[HSE06] Ta₂Nb₂MoP₅ (P6̄m2): theoretical energy gap = 0.00 eV
[PBEsol] SrAg₂S₂ (P3̄m1): me* = 0.14 m_e
[PET-MAD-S 1.6 (machine-learned potential)] BaAsF (Cmcm), +1% biaxial strain in the (001) plane (remark: without LO-TO splitting): highest phonon wavenumber at q = 0 (without LO–TO splitting) = 237 cm-1
[HSE06] In3AlP3Sb (Pmm2), +1% biaxial strain in the (100) plane: theoretical energy gap = 1.05 eV
[r²SCAN] SrMgCdH₆ (P312): V/N = 13.6 Å³ per atom
[HSE06] alpha-silver gallium oxide (R3̄m): theoretical energy gap = 2.06 eV; vs lab value: band gap 2.5 eV (3-layer polytype, powder, diffuse reflectance)
[PBEsol] ordered In₀.₇₅Al₀.₂₅P₀.₅As₀.₅ (R3m) (remark: without LO-TO splitting): highest phonon wavenumber at q = 0 (without LO–TO splitting) = 421 cm-1
[rev-vdW-DF2] β-W-type Nb₃In: V/N = 18.7 Å³ per atom; vs lab value: volume 18.64 Å³/atom (diffraction)
[r²SCAN] ordered Al₀.₇₅In₀.₂₅Se (Pm3̄m), under uniaxial strain of +1.6% in the [110] direction, other dimensions fixed: wavenumber of the lowest-lying optical phonon at the Brillouin zone centre (negative if imaginary) = -49.09 cm-1
[r2SCAN+D3(BJ)] magnesium germanium phosphide (I4̄2d): V/N = 21.7 Å³ per atom
[r²SCAN] zircon-type yttrium orthovanadate, -3% isotropic strain within the (001) plane: V/N = 12.8 Å³ per atom; vs lab value: unstrained YVO4 (I41/amd): volume 13.28 Å³/atom (diffraction)
[LDA] Ca2AgCuP2 (P-6m2): wavenumber of the lowest-lying optical phonon at the Brillouin zone centre (negative if imaginary) = 38.26 cm-1